compound & symmetry & system & theory & remark & result & experiment \\
\hline
P-4m2 CdZnTe2(100) [zincblende (110)] on Pnma LaYO3(001) & - & - & r2SCAN+rVV10 & - & interface dipole 1.13 eV & - \\
CaAgAs(10$\bar{1}$0)/As$_2$Te$_3$(001) & - & - & r2SCAN+rVV10 with HSE06 band edges & this method missed its lab check & conduction offset (film less substrate) 0.13 eV & - \\
BaNpO$_4$(OH)·H$_2$O & P$\bar{1}$ & - & r2SCAN with spin–orbit coupling & The undoped crystal's own electrons and holes change the coefficient by 10 μV/K or more up to 10¹⁹ per cm³ at 900 K, and the second set's often at heavier doping and lower temperature too. Those values, of which some even have their sign reversed, hang on the gap, and on giving electrons and holes the same relaxation time. r2SCAN usually makes a gap too narrow. HSE06 gives these bands a gap of 3.18 eV; The electrons are so heavy that they may hop rather than move in bands, which the calculation assumes & undoped Seebeck coefficient (900 K) 799 μV/K & - \\
BaCu(SeO$_3$)$_2$ & C2/c & - & r²SCAN & - & rms displacement along one axis at 298 K (Ba) 0.113 Å; rms displacement along one axis at 298 K (Cu) 0.112 Å; rms displacement along one axis at 298 K (Se) 0.109 Å; rms displacement along one axis at 298 K (O) 0.139 Å & - \\
NaVO$_2$F$_2$ & P2$_1$ & interstitial H atom (H$_{i}$), at the defect's most favorable μ limit & r2SCAN with HSE06 band edges & further charges may be stable & formation energy with Fermi level in mid gap -0.70 eV & - \\
Mg12IrIn6 & R-3 & 193Ir Mössbauer spectrum & r²SCAN & - & quadrupole splitting (Ir) -1.05 mm/s; field gradient Vzz (Ir) -6.80 ×10²¹ V/m²; field gradient's asymmetry (Ir) 0.00 & - \\
cubic double perovskite barium magnesium tungstate & - & Co replacing Mg (CoMg), at the defect's most favorable μ limit & r2SCAN with HSE06 band edges & further charges may be stable & formation energy with Fermi level in mid gap 0.01 eV & - \\
1L-BiTeBr/1L-BiOBr & - & - & HSE06 with a spin-orbit shift & - & calculated lower sheet's gap 3.008 eV; calculated upper sheet's gap 1.226 eV & - \\
Pd5Pt4Si4 & I4/m & - & r²SCAN & - & field gradient Vzz (Pt) 6.89 ×10²¹ V/m²; field gradient's asymmetry (Pt) 0.70 & - \\
DyOF & R-3m & Dy vacancy & r2SCAN with HSE06 band edges & 4f levels left out & transition level above valence band (+3/+2) 0.43 eV & - \\
TiSnO3 & P21/m & V on Ti's site, in the growth that favours it most & r2SCAN+rVV10 with HSE06 band edges & further charges may be stable & formation energy with Fermi level at valence band top (charge +1) -0.88 eV; formation energy with Fermi level at valence band top (charge 0) 0.18 eV & - \\
MoIrP & Pnma & - & r²SCAN & - & field gradient Vzz (Ir) 7.40 ×10²¹ V/m²; field gradient's asymmetry (Ir) 0.70 & - \\
Ni3Cu2 & R-3m & - & r2SCAN with spin–orbit coupling & - & magnetic anisotropy constant -0.68 MJ/m³; magnetic anisotropy energy -0.077 meV per magnetic atom & - \\
InGa$_2$Sb$_3$ & Cc & - & r2SCAN+rVV10 & - & rms displacement along one axis at 298 K (In) 0.117 Å; rms displacement along one axis at 298 K (Ga) 0.110 Å; rms displacement along one axis at 298 K (Sb) 0.103 Å & - \\
EuMgH$_4$ & Cmc2$_1$ & - & r2SCAN with spin–orbit coupling & - & orbital moments (spins along c, Eu) -0.069 μB & - \\
Ti$_4$Co$_9$ & R$\bar{3}$m & - & r2SCAN with spin–orbit coupling & - & magnetic anisotropy constant -1.54 MJ/m³; magnetic anisotropy energy -0.17 meV per magnetic atom & - \\
Ge(001)–Ni$_2$In interface & - & - & r²SCAN & - & interface energy 0.28 J/m² & - \\
YPtGe2 & Immm & electrons & HSE06 with spin–orbit coupling & - & Seebeck coefficient at 300 K (doping 1e+18 per cm³) 3 μV/K; Seebeck coefficient at 300 K (doping 1e+19 per cm³) 3 μV/K; Seebeck coefficient at 300 K (doping 1e+20 per cm³) 3 μV/K; Seebeck coefficient at 300 K (doping 1e+21 per cm³) 3 μV/K & - \\
AgBi$_2$RhO$_6$ & R3 & - & r²SCAN & - & rms displacement at 298 K (O, c) 0.110 Å; rms displacement at 298 K (O, perpendicular to c) 0.100 Å & - \\
Ruddlesden–Popper Sr$_3$Ti$_2$O$_7$ & I4/mmm & Ti vacancy defect (VTi) & r2SCAN with HSE06 band edges & - & transition level above valence band (0/-4) 1.25 eV; transition level below conduction band (0/-4) 2.19 eV & - \\
RhPd8Cu2 & C2/m & - & r2SCAN with spin–orbit coupling & - & orbital moments (spins along [1 0 −0.47], Rh) 0.101 μB; orbital moments (spins along [1 0 −0.47], Cu) 0.004 μB; orbital moments (spins along b, Rh) 0.085 μB & - \\
Pb$_2$ZrTiO$_6$ (PZT 50/50) & I4mm & - & GW (G₀W₀@r2SCAN) & - & calculated least direct gap 4.20 eV; calculated band gap with spin-orbit coupling 3.62 eV; calculated least direct gap with spin-orbit coupling 4.02 eV & - \\
wollastonite (CaSiO3) & P-1 & C on O's site, site 2i at 0.27 0.32 0.28 & r2SCAN with HSE06 band edges & - & transition level above valence band (+4/+3) 0.99 eV; transition level below conduction band (+4/+3) 5.68 eV & - \\
Fe3GeTe2 & P63/mmc & - & r2SCAN with spin–orbit coupling & - & orbital moments (spins along c, Ge) -0.005 μB; orbital moments (spins along c, Te) 0.045 μB; orbital moments (spins along a, Ge) -0.006 μB; orbital moments (spins along a, Te) 0.019 μB & - \\
Ca$_3$Pu$_2$TiN$_6$ & Cm & - & r²SCAN & - & nearest neighbours (Ti–N) 2.04 Å; nearest neighbours (Pu–N) 2.31 Å; nearest neighbours (Ca–N) 2.44 Å & - \\
Ag$_2$NiGeS$_4$ & P1 & - & r²SCAN & - & electron mass (at 15° from [10−1]) 1.9 m_e; electron mass (at 20° from the normal to the ac plane) 6.8 m_e; electron mass (at 13° from [111]) 8.6 m_e & - \\
Ni$_2$RhPd & P4/mmm & - & r2SCAN with spin–orbit coupling & - & magnetic anisotropy constant 1.54 MJ/m³; magnetic anisotropy energy 0.16 meV per magnetic atom; magnetic anisotropy field 5.5 T; magnetic hardness parameter 1.96; bound on the energy product 100 kJ/m³ & - \\
SrCuSF & P4/nmm & - & GW (G₀W₀@r2SCAN) & - & calculated least direct gap 3.16 eV; calculated band gap with spin-orbit coupling 3.14 eV; calculated least direct gap with spin-orbit coupling 3.14 eV & band gap = 3.1 eV \\
Cs3CuCd2Br9 & P-3m1 & - & HSE06 & - & calculated band gap 0.92 eV & - \\
Zn$_4$V$_2$O$_9$ & P2$_1$ & Zn interstitial (Zn$_{i}$), at the defect's most favorable μ limit & r2SCAN with HSE06 band edges & - & formation energy with Fermi level at valence band top (charge +1) -0.40 eV & - \\
Zn4B6O12S & I-43m & holes & HSE06 with spin–orbit coupling & - & Seebeck coefficient at 600 K (doping 1e+18 per cm³) 860 μV/K; Seebeck coefficient at 600 K (doping 1e+19 per cm³) 662 μV/K; Seebeck coefficient at 600 K (doping 1e+20 per cm³) 464 μV/K; Seebeck coefficient at 600 K (doping 1e+21 per cm³) 269 μV/K & - \\
Mn$_2$WGe & I4/mmm & - & r2SCAN with spin–orbit coupling & - & magnetic anisotropy constant 1.19 MJ/m³; magnetic anisotropy energy 0.21 meV per magnetic atom & - \\